Simulation summary

Within r²SCAN, MoW3O12 [Pmmm, orthorhombic] (-1.6% isotropic strain within the (010) plane) is found to have a volume per atom of 13.5 Å^3/atom.

CuNi2NbTi [Ama2, orthorhombic] was studied in PBEsol, where its N(E) within ~0.4 eV of EF equals 0.866 states/eV per atom.

C10H8Br2Cl2N2Pt [P-1, triclinic] was studied in HSE06+D3(BJ), where its volume per atom equals 12.9 Å^3/atom. Experiment gives it a volume of 13.07 Å³/atom (150 K, diffraction).

CrNb6 [C2/m, monoclinic] was studied in PET-OMat-S (machine-learned potential), where its volume per atom equals 17.4 Å^3/atom.

Within r2SCAN+D4, Ag7Cu2 [P-31m, trigonal] is found to have a calculated bandgap of 0.00 eV.

Within r²SCAN, PbZnY [P6_3/mmc, hexagonal] (-2.25% isotropic strain within the (11-20) plane) is found to have a volume per atom of 23.4 Å^3/atom.

AgSb2Se4 [R-3m, rhombohedral] was studied in rev-vdW-DF2, where its volume per atom equals 24.8 Å^3/atom.

Sc2Se3 [Fddd] (+3% uniaxial strain along [001], other dimensions held) was studied in LDA, where its hole conductivity effective mass (directional harmonic mean) equals 0.337 m_e.

Mo3Se3S2Te [Cm, monoclinic] was studied in GFN1-xTB (tight binding) (remark: doubtful: it relaxed to a cell whose proportions differ from the given one's by over 8%), where its calculated direct gap Eg,dir equals 0.899 eV.

Within GFN1-xTB (tight binding), B1 indium arsenide is found to have a single-crystal elastic constant C11 of 295.5 GPa, a single-crystal elastic constant C12 of -7.97 GPa and a single-crystal elastic constant C44 of -5.66 GPa.

Within PBEsol, PtZrO4 [I4_1md, tetragonal] is found to have a Debye temperature from elastic constants of 442.7 K.

Cu3SnO4 [Amm2, orthorhombic] was studied in MACE-MPA-0 (machine-learned potential), where its ΔE vs. I-42m order equals 32.48 meV atom⁻¹.

Within HISS, Ga2CS [P-4m2] is found to have a calculated bandgap of 1.45 eV.

ZrBaGeO5 [C2/c, monoclinic] was studied in PBEsol, where its calculated bandgap equals 3.53 eV.

TiTa4Hf5 [P4/mmm] was studied in LDA, where its calculated bandgap equals 0.00 eV.

GaCo4Pt4 [I4/mmm, tetragonal] was studied in PBEsol, where its cell length a equals 7.928 Å, its lattice constant c equals 3.722 Å, its density equals 15.41 g/cm3 and its avg. NN distance rNN equals 2.537 Å.

Pb7S3Se3Te [R3m] was studied in PBEsol (remark: doubtful: the gap is so narrow that the bands may be inverted), where its electron effective mass equals 0.11 m_e.

Zr4S2Se5Te [P3m1] (-0.75% biaxial strain in the (0001) plane) was studied in HSE06+D3(BJ), where its N(E) within ~0.4 eV of EF equals 0.141 states/eV per atom.

CuS2C2O6F6 [P-1, triclinic] (-1% [010] uniaxial strain) was studied in rev-vdW-DF2, where its max. atomic spin moment ms equals 0.659 Bohr magnetons, its elastic strain energy equals 0.330 meV atom⁻¹ and its uniaxial stress (+ tensile, − compressive) equals -0.308 GPa.

Within LDA, GaRuMnNb [F-43m, cubic] (-3% isotropic strain within the (001) plane) is found to have a mL (most magnetic element) of 0.032 Bohr magnetons, an elastic strain energy of 24.90 meV atom⁻¹ and an average in-plane stress (tensile positive) of -9.436 GPa.

TiCdK2O4 [I-4, tetragonal] (under +3.38% shear between [001] and [110]) was studied in r2SCAN+D3(BJ)-ATM, where its calculated bandgap equals 3.56 eV.

Ce2CuRh5B2 [I4/mmm] was studied in MACE-MPA-0 (machine-learned potential) (remark: without LO-TO splitting), where its top zone-centre optical mode equals 558 1/cm.

Within PET-OMAD-S (machine-learned potential), Mo5Ti4Al [P4/mmm, tetragonal] (remark: without LO-TO splitting) is found to have a top zone-centre optical mode of 353 1/cm.

Co6NbTi5 [Immm, orthorhombic] was studied in HSE06, where its volume per atom equals 12.8 Å^3/atom.

K4Au2PBi [Amm2, orthorhombic] (+2% [100] uniaxial strain) was studied in LMBJ (remark: doubtful), where its hole conductivity effective mass (directional harmonic mean) equals 1.869 m_e.

GaScHf6N [F-43m, cubic] was studied in PET-OMat-S (machine-learned potential), where its bulk modulus K equals 118 GPa.

Within HSE06+D3, Ga2In4Te3Se3 [P3m1, trigonal] is found to have a volume per atom of 31.4 Å^3/atom.

Within BEEF-vdW, Ga2InCuLa [Imm2, orthorhombic] is found to have a N(E) within ~0.2 eV of EF of 0.348 states/eV per atom.

Within PBEsol+D3, C25H23NO [C2, monoclinic] is found to have a calculated bandgap of 1.89 eV.

bromoform (CHBr3) [P6_3, hexagonal] (pressurized to 8 GPa) was studied in HSE06+D3, where its volumetric change equals -33.64 %.

Within v2-sregTM, B2GaAl2N5 [I-4m2, tetragonal] is found to have an electron effective mass of 0.42 m_e.

Bi2LaLi2Ag [P-3m1, trigonal] was studied in optB86b-vdW (remark: without LO-TO splitting), where its top zone-centre optical mode equals 330 1/cm.